{"formula": "NbCo₃Al₂", "sg": "P4/mmm, tetragonal", "xc": "LDA", "softest optical mode frequency at q = 0 (negative if unstable) [cm⁻¹]": 138.1}
{"formula": "CrMoNi₈", "sg": "P4/m, tetragonal", "xc": "r2SCAN", "density of states within about 0.2 eV of the Fermi energy [states/eV per atom]": 1.099}
{"formula": "ZrNbMo", "sg": "P3m1, trigonal", "xc": "PET-OMAD-S (machine-learned potential)", "remark": "without LO-TO splitting", "maximum zone-center phonon frequency (no LO-TO splitting) [cm⁻¹]": 182}
{"formula": "BaPtGe₃", "sg": "I4mm, tetragonal", "xc": "HSE06", "softest optical mode frequency at q = 0 (negative if unstable) [cm⁻¹]": 96.22}
{"formula": "rock-salt HfC", "sg": "Fm3̄m, cubic", "case": "uniaxial [110] strain of +1.5%", "xc": "PET-OMat-S (machine-learned potential)", "elastic strain energy [meV per atom]": 3.313, "σ_uniaxial (tensile > 0) [GPa]": 5.710}
{"formula": "Zr₂TaNbGe₂", "sg": "Immm, orthorhombic", "case": "(001) in-plane biaxial strain of +3%", "xc": "optB88-vdW", "cell volume per atom [Å^3/atom]": 19.7}
{"formula": "PdAuIn₂", "sg": "P3̄m1, trigonal", "case": "(0001) in-plane biaxial strain of +1.5%", "xc": "PBEsol", "density of states within about 0.2 eV of the Fermi energy [states/eV per atom]": 0.405, "average v_F [10⁵ m/s]": 9.553, "elastic strain energy [meV per atom]": 4.261, "mean in-plane stress (negative in compression) [GPa]": 2.151}
{"formula": "InAl₃As₄", "sg": "P3m1, trigonal", "case": "in the InAl₃P₄ lattice", "xc": "DSH", "computed lowest direct band-gap energy E_dir [eV]": 2.239}
{"formula": "Sr₂Ge₃Al₅", "sg": "P4̄m2, tetragonal", "xc": "HSE06", "computed bandgap energy [eV]": 0.00}
{"formula": "Ag₂GaO₄", "sg": "I4₁/a, tetragonal", "xc": "PBEsol", "cell volume per atom [Å^3/atom]": 11.3}
{"formula": "CuNiAuIn2", "sg": "Cm", "xc": "SCAN+rVV10", "density of states within about 0.4 eV of the Fermi energy [states/eV per atom]": 0.399}
{"formula": "PuCl₃", "sg": "P6₃/m, hexagonal", "case": "(0001) in-plane biaxial strain of +1.5%", "xc": "HSE06", "maximum spin magnetic moment on a single atom [μ_B]": 4.777}
{"formula": "Sn₃Zn₂SeSTe₃", "sg": "Cm, monoclinic", "xc": "r2SCAN", "cell volume per atom [Å^3/atom]": 31.2}
{"formula": "Hf₆ZrTiRh₄", "sg": "I4mm, tetragonal", "xc": "optB88-vdW", "computed bandgap energy [eV]": 0.00}
{"formula": "Ta2TiMoP4", "sg": "P3m1", "xc": "HSE06", "formation energy per atom [eV atom⁻¹]": -1.02}
{"formula": "CaCu₂Ga₃", "sg": "P6/mmm, hexagonal", "xc": "r2SCAN", "basal-plane ρ_e-ph at room temperature [micro-ohm cm]": 11.75, "c-axis electron-phonon resistivity at room temperature [micro-ohm cm]": 9.077, "electron-phonon coupling parameter": 0.356, "electronic mean free path at room temperature [nm]": 13.08}
{"formula": "CaHOBr", "sg": "P63mc", "case": "on the lattice of SrHOBr", "xc": "AM05", "computed lowest direct band-gap energy E_dir [eV]": 4.120}
{"formula": "GeNb₃C₃Sn", "sg": "Pmm2, orthorhombic", "case": "(001) in-plane biaxial strain of +0.5%", "xc": "r2SCAN+SOC", "density of states within about 0.2 eV of the Fermi energy [states/eV per atom]": 0.466}
{"formula": "Ag2InGaTe4", "sg": "I-4", "case": "at 8 GPa", "xc": "PBEsol", "remark": "without LO-TO splitting", "maximum zone-center phonon frequency (no LO-TO splitting) [cm⁻¹]": 238}
{"formula": "SrCdIn2Sn", "sg": "I4mm", "xc": "PBEsol", "formation energy per atom [eV atom⁻¹]": -0.33}
{"formula": "Rb₂PdOSe", "sg": "Imm2, orthorhombic", "case": "strained +1.8% in shear between [010] and [001]", "xc": "rev-vdW-DF2", "elastic strain energy [meV per atom]": 0.207, "tangential stress [GPa]": 0.168}
{"formula": "MoP2", "sg": "Cmc21", "case": "+2% biaxial strain in the (100) plane", "xc": "r2SCAN", "lattice parameter a [angstrom]": 3.127, "cell parameter along the b axis [angstrom]": 11.42, "unit-cell parameter c [angstrom]": 5.100, "calculated density [g/cm³]": 5.758, "average distance from each atom to its closest neighbor [angstrom]": 2.290, "minimum distance from Mo to its nearest neighbors [angstrom]": 2.495, "expt.": "MoP2 (Cmc21): a = 3.13, b = 11.12 Å (single crystal, single-crystal X-ray diffraction, on the paper's own axes)"}
{"formula": "Mg₂Sc₂Cu", "sg": "I4/mmm, tetragonal", "case": "uniaxial [100] strain of -1.5%", "xc": "r2SCAN", "remark": "without LO-TO splitting", "maximum zone-center phonon frequency (no LO-TO splitting) [cm⁻¹]": 265}
{"formula": "BaRhIrSi₂", "sg": "I4̄m2, tetragonal", "xc": "r2SCAN", "cell volume per atom [Å^3/atom]": 20.6}